DFT results

[DFT (PBE)] cubic K2TlIn intermetallic (F-43m, #216), (110) surface, 5.8 Å thick film (remark: doubtful): electronic DOS in a window of about ±0.2 eV centered on the Fermi energy = 0.491 states/eV per atom
[DFT-LDA] monoclinic Al2As3In2P (Cm, #8), (010) surface, 8.2 Å thick film: E_vac − E_VBM = 5.31 eV
[DFT-LDA] orthorhombic cobalt nickel boride (CoNiB2) (Pmc21, #26), (010) surface, 3.9 Å thick film: theoretical bandgap energy = 0.00 eV
[DFT (PBE)] rhombohedral BrKO3 (R3m, #160), (11-20) surface, 15.1 Å thick film: mean nearest-neighbor separation = 1.910 Å, film thickness t from the outermost nuclear positions = 13.93 Å, separation of the closest pair of atoms = 1.679 Å
[PBE+D3(BJ)] InGa3Se2S2 (P3m1), neutral S-on-In antisite, 32-atom cell: net μ_spin per cell = 1 μ_B, maximum spin magnetic moment on a single atom = 0.295 μ_B
[DFT (PBEsol)] BVS4 (I-4): elastic stiffness coefficient c33 = 66.75 GPa, elastic stiffness coefficient c44 = 9.06 GPa, Poisson's ratio from the Hill-averaged bulk and shear moduli = 0.291, aggregate compressional wave velocity V_P = 3.787 km/s, polycrystalline transverse sound velocity = 2.057 km/s, θ_D from the mean sound velocity = 254.7 K
[DFT (PBE)] rhombohedral yttrium scandium indium nitride (YSc2In2N5) (R-3m, #166), lead atom occupying an indium lattice site (Pb_In), 1 out of 6: a-axis length = 3.347 Å, length of lattice vector c = 40.20 Å, average bond length at the dopant site (6 nearest neighbors) = 2.471 Å, per-atom volume change ΔV/V_0 = 1.906 %
[HSE03] rhombohedral nickel dibromide (NiBr2) (R-3m, #166), 2D sheet, 3-layer: maximum spin magnetic moment on a single atom = 1.586 μ_B
[DFT-LDA] orthorhombic CaAg intermetallic (Cmcm, #63): formation enthalpy = -0.34 eV per atom [lab value: formation enthalpy = -56 kJ/mol (alpha-TlI type, solution calorimetry)]
[MACE-MPA-0 (machine-learned potential)] trigonal tantalum niobium nitride (TaNbN) (P31m, #157), carbon atom occupying a nitrogen lattice site (C_N) (site 2 of 2), 1 out of 9: substitutional energy = 1.14 eV
[DFT (PBEsol)] L12-ordered Fe3Pt: magnetization M = 2.16 μ_B/atom [lab value: saturation moment per atom = 2.24 μB (Cu3Au type, 0 K, ordered state)]
[DFT (PBEsol)] monoclinic rubidium fluorosulfite (RbSO2F) (P21/m, #11): cell volume per atom = 19.1 Å3/atom [lab value: volume = 19.16 Å³/atom (diffraction)]